rVV10 gives SiGeCl4 in Pmn21 (+1% biaxial strain in the (100) plane) a mean atomic volume of 28.6 Å3/atom. r2SCAN predicts that SrAs3 in C2/m has a mean atomic volume of 25.5 Å3/atom. PBEsol gives TiTa2Al2 in P4/mbm a mean atomic volume of 16.5 Å3/atom. B3PW91 gives Be2SSe in P-4m2 a mean atomic volume of 15.7 Å3/atom. PET-OMat-S (machine-learned potential) gives KInSe in Cmcm a mean atomic volume of 30.3 Å3/atom. r2SCAN gives Ca4Ag in I4/m a mean atomic volume of 35.7 Å3/atom. PET-OMat-S (machine-learned potential) gives Heusler MnFe2Si a mean atomic volume of 10.9 Å3/atom. Experimentally, MnFe2Si (Fm-3m) has a volume of 10.92 Å³/atom (diffraction). PBEsol gives CaSn2 in P-3m1 ([11-20] axis strained uniaxially by +3%) a mean atomic volume of 29.5 Å3/atom.